Computed values

When Bi(Sn) (site 1 of 2) in rhombohedral Ge₅Pb₃Sn₂ (#160) (25% Bi) is calculated with PBE+D3, the electronic density of states near the Fermi level (within about 0.4 eV) is 0.216 states/eV per atom. We ran PBE on MnP-type PtGe (Pnma) and found that its cell length a is 5.829 Å, its b lattice parameter is 3.746 Å, its lattice constant c is 6.169 Å, its mass per unit volume is 13.20 g/cm³, its average distance from each atom to its closest neighbor is 2.511 Å and its smallest interatomic separation is 2.511 Å. As measured, it has a = 5.75, b = 3.72, c = 6.11 Å (powder, X-ray diffraction, on the paper's own axes).